Simulation summary

PET-OMat-S+D3(BJ) (machine-learned potential) predicts that Cd1 Te1 has a mean atomic volume of 34.7 A^3/atom. In the lab, it shows a volume of 34.01 Å³/atom (diffraction).

r²SCAN+rVV10 predicts that Ba3 Ge1 O1 (space group Imma) has a mean atomic volume of 30.4 A^3/atom.

r2SCAN gives In1 N6 Sc1 W2 (space group Pm) (-1% (100) biaxial strain) a mean atomic volume of 14.0 A^3/atom.

PBEsol gives Cd1 Hg1 S2 (space group I-42d) (+0.5% (100) biaxial strain) a mean atomic volume of 25.1 A^3/atom.